DFT results

Ga<sub>4</sub>P<sub>3</sub>As (Cm, No. 8), ε_[010] = +1.5%, uniaxial / HSE06@PBE / calculated smallest direct gap: 1.840 eV
Ge2Si3 (C2/m), -1% biaxial strain in the (001) plane / PBEsol / calculated smallest direct gap: 0.771 eV
LaSnAlTiO<sub>6</sub> (F-43m, No. 216), [001] axis strained by -3.6%, remaining dimensions unchanged / HSE06 / calculated smallest direct gap: 2.910 eV
WMoTe<sub>4</sub> (P-6m2, No. 187), under biaxial strain of -1.5% in the (0001) plane, other dimensions fixed / HSE06@PBE / calculated smallest direct gap: 1.597 eV
B2 cesium iodide, at 2 gigapascals / PBE0@PBE / calculated smallest direct gap: 5.785 eV [observed: CsI (B2 (CsCl-type), Pm-3m) at ambient pressure: band gap 6.3 eV]
AlN (F-43m) / GW (G0W0 from PBE) / calculated smallest direct gap: 5.588 eV [observed: AlN (F-43m): smallest direct gap 5.93 eV (film, spectroscopic ellipsometry)]
Sb<sub>2</sub>SeTe<sub>2</sub>, atomically thin sheet / HSE06 / calculated smallest direct gap: 1.243 eV
magnesium silicon nitride (P-6m2, No. 187) / HSE06 / calculated smallest direct gap: 1.947 eV [observed: MgSiN2 (Pna21): smallest direct gap 6.35 eV (film, optical transmittance)]
GeSc<sub>2</sub>Se<sub>2</sub>Te<sub>2</sub> (I-4m2, No. 119), biaxially strained by +2% in the (001) plane / HSE06 / calculated smallest direct gap: 1.308 eV
YSc<sub>2</sub>In<sub>3</sub>N<sub>6</sub> (P3m1, No. 156) / WC / calculated smallest direct gap: 1.540 eV
CIPSe (P-31c, No. 163) / PBEsol+D3(BJ) (remark: doubtful: the gap is so narrow that the bands may be crossed or inverted) / calculated smallest direct gap: 0.111 eV
hafnium trisulfide, atomically thin sheet, isotropic in-plane strain of +0.8% / HSE06 / calculated smallest direct gap: 2.035 eV